{"formula": "B-vanadium pentoxide", "xc": "WC", "theoretical E_gap [eV]": 1.26, "measured": "V2O5 (orthorhombic alpha-V2O5, Pmmn): optical gap = 2.47 eV (powder, UV-Vis absorption)"}
{"formula": "Co3MnHf2", "sg": "R-3m, #166", "case": "-1% biaxial strain in the (0001) plane", "xc": "GGA-PBEsol", "volume per atom [Å³ per atom]": 13.0}